Q: What does PBEsol give for the (1 1 0) Ir5Rh surface (No. 38) (t_film = 5.8 Å)?
A: The average nearest-neighbor distance ⟨dNN⟩ is 2.569 Å, the film thickness (nucleus to nucleus) is 4.355 Å and the separation of the closest pair of atoms is 2.543 Å.

Task: estimate the HSE12s result for the (1 0 0) FeCoPt surface (No. 107) (t_film = 4.0 Å).
Answer: magnetic moment 2.0 μB/atom

Task: estimate the r2SCAN result for cadmium substituting for gold in BaAuZn2Ge (No. 107) (1 out of 5).
Answer: substitutional energy 0.8 eV

Q: What does SOGGA give for IrPt7Ni2 (Cm) (remark: doubtful: it includes the strain energy of another functional's geometry)?
A: The mixing enthalpy with respect to R-3m Ir4Ni and R-3m Pt4Ni is 24.35 meV/atom.

Task: estimate the LDA result for nitrogen substituting for oxygen (site 3 of 6) in BaV3O8 (No. 11) (1 out of 32).
Answer: net spin magnetization integrated over the cell 3 μ_B and maximum site-projected spin moment 0.610 μ_B

Task: estimate the PBEsol result for Nb4Ag3 (No. 191).
Answer: N(E) within ~0.4 eV of EF 0.969 states/eV per atom

Task: estimate the HSE06 result for a neutral zinc-on-cadmium antisite defect (site 1 of 2) in Cd3ZnO4 (No. 65) (supercell of 32 atoms).
Answer: calculated largest spacing between adjacent energy levels near the Fermi level 1.058 eV and calculated energy of the lowest unoccupied state relative to the highest occupied state 1.058 eV
When undoped Cd3ZnO4 (alloy, Fm-3m) is measured, the optical gap is 2.8 eV.

Task: estimate the SevenNet-l3i5 (machine-learned potential) result for Sn substituting for Al in La3TiAlS7 (P63) (1 in 4).
Answer: substitutional energy 2.8 eV

Q: What does PBEsol give for a (101) film of Mg3RhAg2 (about 9 Å thick (on the ordered crystal's own axes), with Au for the outermost Ag)?
A: The average nearest-neighbor distance ⟨dNN⟩ is 2.693 Å, the geometric thickness (center to center of the outermost atoms) is 8.156 Å and the first-neighbor distance from a substitutional site to the film's host atoms is 2.674 Å.

Task: estimate the PBEsol result for the (0 1 0) HgSn3SbAs surface (No. 11) (t_film = 8.2 Å).
Answer: N(E) within ~0.2 eV of EF 0.420 states/eV per atom

Q: What does r2SCAN give for Fe5Al4Si (No. 123)?
A: The magnetic moment is 0.3 μB/atom.

Q: What does HSE06 give for a neutral manganese-on-zinc antisite defect in ZnMn3O7 (No. 148) (supercell of 44 atoms) (remark: not the ground state)?
A: The calculated largest spacing between adjacent energy levels near the Fermi level is 2.560 eV, the calculated energy of the lowest unoccupied state relative to the highest occupied state is 2.560 eV, the net spin magnetization integrated over the cell is 41 μ_B and the maximum site-projected spin moment is 4.145 μ_B.

Task: estimate the HSE06 result for the (10-10) RbAgF2 surface (No. 166) (t_film = 4.7 Å).
Answer: calculated band-gap energy 3.5 eV

Task: estimate the HSE06 result for SnSi4 (No. 15).
Answer: calculated largest spacing between adjacent energy levels near the Fermi level 0.556 eV and calculated energy of the lowest unoccupied state relative to the highest occupied state 0.556 eV

Task: estimate the PET-OMat-S (machine-learned potential) result for zinc substituting for aluminum in TiMo5Al2 (No. 166) (1 out of 8).
Answer: substitutional energy 1.0 eV

Task: estimate the PBEsol+D3 result for a neutral aluminum-on-gallium antisite defect (site 5 of 5) in Ga7AlN6P2 (No. 6) (32-atom supercell, elemental reference states) (remark: doubtful: it includes the strain energy of another functional's geometry).
Answer: formation energy E_f -1.4 eV